When the anti-Ruddlesden-Popper Sr4P2O(101) surface (a half layer of SrO termination above Sr, from the bulk band edges) is calculated with r2SCAN+rVV10, the IP is 2.54 eV.
We ran r2SCAN+rVV10 on the monoclinic C6H4Cl2CuN2S(010) surface (P21/m) (Cl termination above Cu, from the bulk band edges) and found that its IP is 6.84 eV.
We ran HSE on the tetragonal MgBeSi2P4(101) surface (I-4) (Mg termination above P and Si, from the bulk band edges) and found that its IP is 5.15 eV.
When the (111) surface plane of cubic Ca6NbO8 (calcium niobium oxide) (Fm-3m) (a half layer of Ca termination above O, from the bulk band edges) is calculated with r²SCAN, the IP is 2.87 eV.
When the triclinic RbY(SeO3)Cl2(010) surface (P-1) (O termination above Cl, from the bulk band edges) is calculated with r²SCAN, the IP is 7.18 eV.
We ran HSE on the triclinic Ge7Si25(001) surface (P1) (4 Si termination above 4 Si, 4 Si and Ge2Si2, from the bulk band edges) and found that its IP is 5.42 eV.
We ran HSE on the (101) surface plane of scheelite-type sodium rhenate(VII) (O termination above O, Re and O, from the bulk band edges) and found that its IP is 10.14 eV.
We ran r²SCAN on the (0001) surface plane of trigonal NiIrF6 (nickel iridium fluoride) (P-31c) (a half layer of Ni termination above 3 F, from the bulk band edges) and found that its IP is 8.02 eV.
We ran r2SCAN+U on the (11-20) surface plane of rhombohedral Sr4CoO6 (strontium cobalt oxide) (R-3c) (2 Sr termination above 2 O, from the bulk band edges) and found that its IP is 3.47 eV.
We ran r²SCAN on the orthorhombic SrGe2B2O8(001) surface (Pnma) (Ge2O2 termination above O, from the bulk band edges) and found that its IP is 7.86 eV.
When the triclinic C28H26Mn2N4O10(110) surface (P-1) (H termination above MnCH, from the bulk band edges) is calculated with r2SCAN+rVV10, the IP is 5.06 eV.
We ran r²SCAN on the orthorhombic Sr7GeN6(100) surface (Pbcn) (Sr termination above Sr and N, from the bulk band edges) and found that its IP is 1.89 eV.
We ran HSE on the (20-1) surface plane of monoclinic Ca2WO5 (calcium tungsten oxide) (C2) (Ca termination above O, from the bulk band edges) and found that its IP is 6.30 eV.
When the double perovskite Sr2NdBiO6(001) surface (O termination above 2 Sr, from the bulk band edges) is calculated with r²SCAN (remark: 4f levels left out), the IP is 4.69 eV.
When the monoclinic Ge4SeS3(103) surface (Pm) (Ge termination above a half layer of S, GeSe (out of GeSeS) and Ge, from the bulk band edges) is calculated with r2SCAN+rVV10, the IP is 4.77 eV.
When the monoclinic Pb2Ti4O9F2(10-1) surface (C2/m) (Pb termination above O, from the bulk band edges) is calculated with r²SCAN, the IP is 5.99 eV.
When the (001) surface of SrGa2S4 (Fddd) (ending in half a plane of Sr over S, from the bulk band edges) is calculated with HSE, the IP is 5.01 eV.
When the monoclinic Ag2HgSnTe2Se2(100) surface (C2) (a half layer of Ag termination above Te, from the bulk band edges) is calculated with HSE, the IP is 5.22 eV.
We ran HSE on the (100) surface of NaGdO2 (I41/amd) (ending in NaGdO2 over NaGdO2, from the bulk band edges) and found that its IP is 5.29 eV.
We ran HSE on the orthorhombic AgPtAsS2(010) surface (Cmc21) (Ag termination above S, from the bulk band edges) and found that its IP is 4.73 eV.
When the orthorhombic cesium azidotetrazolate(001) surface (P212121) (N termination above N, from the bulk band edges) is calculated with HSE, the IP is 6.89 eV.
When the (100) surface of HgZnTe2 (P-4m2) (ending in ZnTe over HgTe, from the bulk band edges) is calculated with r2SCAN+rVV10, the IP is 5.08 eV.
When the (100) surface of Na3AlH6 (Fm-3m) (ending in H over 2 Na, from the bulk band edges) is calculated with HSE, the IP is 5.07 eV.
We ran r2SCAN+rVV10 on the (100) surface of SnS2O6F2 (P21/c) (ending in O (out of SnO) over Sn (out of SnO) and O, from the bulk band edges) and found that its IP is 6.96 eV.
When the (101) surface plane of tetragonal HgBeSe2 (mercury beryllium selenide) (I-42d) (a half layer of Se termination above Hg, from the bulk band edges) is calculated with HSE, the IP is 6.54 eV.
We ran HSE on the (001) surface plane of tetragonal BaMg2OsH8 (barium magnesium osmium hydride) (P42/mmc) (a half layer of BaH2 termination above H, from the bulk band edges) and found that its IP is 4.67 eV.
We ran HSE on the (001) surface of CaSnO3 (Cmcm) (ending in CaO over O, from the bulk band edges) and found that its IP is 6.23 eV. In the lab, CaSnO3 (Pnma) shows an ionisation energy of 8.207 eV (film, 17 nm, in situ UPS).
We ran HSE on the (001) surface of SrGe2F6 (C2/m) (ending in Ge over F, from the bulk band edges) and found that its IP is 6.91 eV.
When the (100) surface of CuSb2F12 (P-1) (ending in F over F, from the bulk band edges) is calculated with r2SCAN+rVV10, the IP is 9.32 eV.
We ran HSE on the (001) surface plane of monoclinic Ba2ErCl7 (barium erbium chloride) (P21/c) (Cl termination above Ba, Cl and Cl, from the bulk band edges) (remark: 4f levels left out) and found that its IP is 7.51 eV.
We ran r2SCAN+U on the (010) surface plane of monoclinic Sr2SnVO6 (strontium tin vanadium oxide) (P21/c) (O termination above O and Sr2SnVO2, from the bulk band edges) and found that its IP is 5.37 eV.
When the orthorhombic cesium tetrathiotungstate(101) surface (Pnma) (Cs termination above 2 S and S, from the bulk band edges) is calculated with HSE, the IP is 5.57 eV.